First-principles data

(101) Mg$_4$HfAg$_5$ surface (P4/mmm), film thickness 9.4 Å by DFT (r2SCAN) → density of states within about 0.2 eV of the Fermi level 0.459 states/eV per atom
Cd5Se3Te2 (I-4m2), neutral Cd vacancy (site 1 of 3), 30-atom cell by SCAN0 → calculated widest gap near the Fermi level 2.273 eV, calculated gap between filled and empty levels 2.273 eV [measured: CdSe0.6Te0.4 (hexagonal, P63mc): band gap = 1.55 eV (film, optical absorption)]
Cd3S2Se (Cc), (010) surface, 10.9 Å film by Stillinger-Weber (force field) → surface energy 0.75 J/m2
La2Ni2Ga (P4/mbm), (100) surface, 3.6 Å film by hybrid DFT (HSE06) → calculated band gap 0.00 eV
V$_2$Te$_3$ (R$\bar{3}$c) by HISS → largest spin moment on one atom 2.469 μB
inverse spinel MgIn$_2$O$_4$ (Imma), Ag replacing Mg ($\mathrm{Ag_{Mg}}$), substitution level 1/4 by PBEsol+D3(BJ) (remark: doubtful: it includes the strain energy of another functional's geometry) → substitution energy 6.47 eV
Cu$_4$SnSiS$_6$ (Cm) by hybrid DFT (HSE06) → calculated band gap 0.86 eV [measured: Cu2Sn0.5Si0.5S3 (alloy, Cc): band gap = 1.4 eV]
KTl2Br3 (Immm), (010) surface, 16.4 Å film by hybrid DFT (HSE06) → mean distance to the nearest neighbour 3.271 Å, distance between the film's outermost nuclei 13.33 Å, shortest distance between two atoms 3.220 Å
Sc3Ir3Ge2Si (P31m), neutral Sc-on-Ir antisite, 27-atom cell by DFT-PBEsol → density of states within about 0.4 eV of the Fermi level 0.332 states/eV per atom
CdZnSe$_2$ (R3m), neutral Cd-on-Zn antisite defect ($\mathrm{Cd_{Zn}}$) (site 1 of 2), 32-atom host supercell, chemical potentials taken from the elemental phases by PET-MAD-S 1.6 (machine-learned potential) → formation energy 0.18 eV
CrPdAg$_2$ (P4/mmm) by DFT-PBEsol → bulk modulus 137 GPa
Hf$_4$ZrS$_4$Se$_6$, sheet by TASK → ionization potential 6.26 eV